DFT results

[rev-vdW-DF2] AgAuIn4 in P4/mmm: density of states within about 0.4 eV of the Fermi level = 0.343 states/eV per atom
[vdW-DF] IrSr2Zn7 in P-4m2, neutral Sr vacancy (V(Sr)), 30-atom supercell: density of states within about 0.4 eV of the Fermi level = 0.483 states/eV per atom
[r2SCAN] Ga5Al3As7Sb in Pm, In substituting for Al (site 1 of 3), 1 in 6: substitution energy = 0.59 eV
[r2SCAN] AlCdIrRh in F-43m: volume = 15.0 Å³/atom
[LDA] F12MnTa2 in P-1, 2D slab, 1 ML: electron affinity = 4.58 eV
[HSE06] PbAl2ZrO6 in P-3m1, (11-20) surface, 5.2 Å film: computed band gap = 2.91 eV
[HSE06] SrMgGe in Pnma, (001) surface, 12.7 Å film: ionization energy = 2.38 eV
[HSE06] AsRhS in P2_13, (001) surface plane, 8.6 Å thick: computed band gap = 0.68 eV; vs measured: bulk AsRhS (phase not stated): band gap 1.2 eV
[HSE06] orthorhombic perovskite lanthanum gallium oxide, Se-on-Ga substitution (Se(Ga)), substitution level 1/8: computed widest gap near the Fermi level = 1.845 eV, computed gap between filled and empty levels = 1.845 eV, net spin moment of the cell = 1 μB, largest spin moment on one atom = 0.344 μB; vs measured: undoped LaGaO3 (Pnma): band gap 4.4 eV
[PBEsol+DMFT] Be6NiZn in R-3m, (11-20) surface, 7.3 Å film: largest lasting moment of a d shell in the paramagnet = 0.043 μB, largest instantaneous moment of a d shell = 0.875 μB, mass enhancement of the quasiparticles = 1.052
[PBEsol+DMFT] barium nickel trioxide in P6_3mc: largest lasting moment of a d shell in the paramagnet = 0.025 μB, largest instantaneous moment of a d shell = 1.181 μB
[optB88-vdW] Ag2Ba3 in R-3: density of states within about 0.4 eV of the Fermi level = 0.881 states/eV per atom